Calculated properties

tetragonal Ag$_2$In$_2$IClBr$_2$ in P4mm by r²SCAN → formation energy -0.62 eV/atom
trigonal WHf$_3$Se$_2$Te$_6$ in P3m1 by vdW-DF2 (remark: doubtful: it includes the strain energy of another functional's geometry) → formation energy -0.43 eV/atom
tetragonal CoPdGe in P4/nmm by WC → D(E) averaged from about 0.2 eV below to about 0.2 eV above E$_F$ 0.981 states/eV per atom, degree of spin polarisation around E$_F$ -55.74 %, highest spin magnetic moment among all atomic sites 0.485 Bohr magnetons
rhombohedral InSe in R3m by CHGNet 0.3.0+D3(BJ) (machine-learned potential) → volume per atom 29.1 A^3/atom
1T-FeCl$_2$, (0001)-plane biaxial strain: -3% by rev-vdW-DF2 → D(E) averaged from about 0.2 eV below to about 0.2 eV above E$_F$ 0.713 states/eV per atom, average Fermi velocity 1.700 10⁵ m/s, degree of spin polarisation around E$_F$ -100 %, highest spin magnetic moment among all atomic sites 3.479 Bohr magnetons, elastic strain energy 11.49 meV per atom, mean in-plane stress (negative in compression) -2.984 GPa [experimental value: unstrained FeCl2 (rhombohedral, R-3m): ordered moment = 4.5 μB (for Fe, neutron diffraction)]
rutile SnO2 in P42/mnm by GGA-PBE → ρ$_{calc}$ 6.599 g cm⁻³, average nearest-neighbor distance ⟨d$_{NN}$⟩ 2.093 angstrom, lattice parameter a 4.833 angstrom, unit cell dimension c 3.247 angstrom, average nearest-neighbor distance at the 6-coordinate Sn site 2.094 angstrom [experimental value: density = 6.8 g/cm³ (cassiterite, natural mineral, specific gravity), a = 4.738, c = 3.188 Å (rutile, 299 K, X-ray diffraction)]
cubic AlSb in F$\bar{4}$3m by GW (G₀W₀@PBE) → computed electronic band gap 1.66 eV [experimental value: band gap = 1.6 eV (sphalerite, 298 K)]
h-BN in P63/mmc, +1% biaxial strain in the (0001) plane by DFT-LDA → effective mass of electrons 0.51 m₀
fluorite-type CoSi$_2$ in Fm$\bar{3}$m, -1% strain applied along the [111] axis by GFN1-xTB (tight binding) → elastic strain energy 0.671 meV per atom, applied uniaxial stress (σ > 0 for tension) -1.602 GPa
TiHf$_2$S$_4$Se$_2$, ultrathin sheet by r²SCAN → ionization potential (IP) 6.10 eV
cubic CaRuO3 in Pm-3m by DFT-LDA → total magnetic moment per atom 0.24 Bohr magnetons per atom
TiS$_2$, ultrathin sheet by GFN1-xTB (tight binding) → average in-plane Young's modulus of the sheet 51.45 N/m
monoclinic In$_4$SeS$_3$ in Pm by GGA-PBEsol → lattice parameter a 4.395 angstrom, unit cell dimension b 3.985 angstrom, unit cell dimension c 10.77 angstrom, ρ$_{calc}$ 5.587 g cm⁻³, average nearest-neighbor distance ⟨d$_{NN}$⟩ 2.539 angstrom, conventional unit cell angle β 90.30 deg
monoclinic Na$_3$Ag$_2$Cl$_5$ in C2/m by GGA-PBE → lattice parameter a 13.13 angstrom, unit cell dimension b 4.027 angstrom, unit cell dimension c 9.791 angstrom, ρ$_{calc}$ 3.400 g cm⁻³, average nearest-neighbor distance ⟨d$_{NN}$⟩ 2.815 angstrom, conventional unit cell angle β 119.3 deg
LiGaTe2 in R3m, on the lattice of LiInTe2 by PET-OMat-S (machine-learned potential) (remark: without LO-TO splitting) → maximum zone-center phonon frequency (no LO-TO splitting) 328 1/cm [experimental value: unstrained LiGaTe2 (I-42d): highest zone-centre phonon = 340 cm⁻¹ (Raman and infrared spectra)]
Al4TeSe2S in P3, +2% biaxial strain in the (0001) plane by PBE+D3(BJ) → hole effective mass (harmonic mean over directions) 0.434 m₀, elastic strain energy 6.458 meV per atom, mean in-plane stress (negative in compression) 2.022 GPa
tetragonal Sn$_2$GeSiTe$_8$ in P$\bar{4}$2m by GGA-PBE (remark: doubtful: it includes the strain energy of another functional's geometry) → formation energy 0.09 eV/atom
pyrite-type PtP2 in Pa-3 by GGA-PBEsol → volume per atom 15.4 A^3/atom [experimental value: volume = 15.40 Å³/atom (diffraction)]
monoclinic Ge$_2$Sb$_2$Te$_5$ in Cm by GGA-PBEsol → volume per atom 29.9 A^3/atom
tetragonal SnCu in P4/mmm, using the AlCu cell parameters by r²SCAN (remark: doubtful: it relaxed to a cell whose proportions differ from the given one's by over 8%) → D(E) averaged from about 0.2 eV below to about 0.2 eV above E$_F$ 0.348 states/eV per atom, average Fermi velocity 14.09 10⁵ m/s
AuAgSn3 in C2 by DFT-LDA → D(E) averaged from about 0.2 eV below to about 0.2 eV above E$_F$ 0.379 states/eV per atom
monoclinic Pb$_5$Se$_2$Te$_3$ in C2/m, (001)-plane biaxial strain: -1% by GGA-PBEsol → lattice parameter a 13.95 angstrom, unit cell dimension b 6.264 angstrom, unit cell dimension c 9.987 angstrom, ρ$_{calc}$ 8.445 g cm⁻³, average nearest-neighbor distance ⟨d$_{NN}$⟩ 3.072 angstrom, minimum first-shell coordination distance d$_{min}$ of Te 3.132 angstrom
rhombohedral Zn$_3$Ga$_2$O$_6$ in R3m, (0001)-plane biaxial strain: +1% by GGA-PBE → lattice parameter a 3.271 angstrom, unit cell dimension c 41.80 angstrom, ρ$_{calc}$ 5.550 g cm⁻³, average nearest-neighbor distance ⟨d$_{NN}$⟩ 1.990 angstrom, minimum first-shell coordination distance d$_{min}$ of Ga 1.889 angstrom, longest Ga–neighbour distance in the first coordination sphere 2.116 angstrom
α-quartz GeO$_2$ in P3$_1$21 by PBEsol+D3(BJ) → energy relative to the P3221 phase 0.00 meV per atom